spinel CdGa2O4 (Fd-3m) by evGW0 → calculated bandgap 4.12 eV [expt.: band gap 3.5 eV (powder, diffuse reflectance)]
D019 YMg3 (P63/mmc, hexagonal) by r2SCAN meta-GGA → calculated bandgap 0.00 eV
CuI (P42/mnm, tetragonal) by HSE06 hybrid DFT → calculated bandgap 2.51 eV [expt.: CuI (sphalerite, F-43m): band gap 2.95 eV (298 K, direct)]
CsBaPd4As4 (P4/mmm) by r2SCAN meta-GGA → calculated bandgap 0.00 eV
SrAl2S4 (I422, tetragonal) by r2SCAN meta-GGA → calculated bandgap 4.34 eV
ordered Sr0.5Ca0.5O (R-3m, rhombohedral) by DD-r2SCANH with spin-orbit coupling → calculated bandgap 6.27 eV
Ba2CuAs (R-3m, rhombohedral) by HSE06 hybrid DFT → calculated bandgap 1.12 eV
delafossite CuAlO2 (R-3m, rhombohedral) by DD-r2SCANH with spin-orbit coupling → calculated bandgap 3.98 eV
SrCrO4 (I41/amd) by HSE06 hybrid DFT → calculated bandgap 3.85 eV [expt.: SrCrO4 (P21/c): band gap 2.44 eV]
K2ZnO2 (Ibam, orthorhombic) by DD-r2SCANH with spin-orbit coupling → calculated bandgap 5.40 eV
ThUAl4 (F-43m, cubic) by r2SCAN meta-GGA → calculated bandgap 0.00 eV
RbNaO2 (P63/mmc) by r2SCAN meta-GGA → calculated bandgap 2.01 eV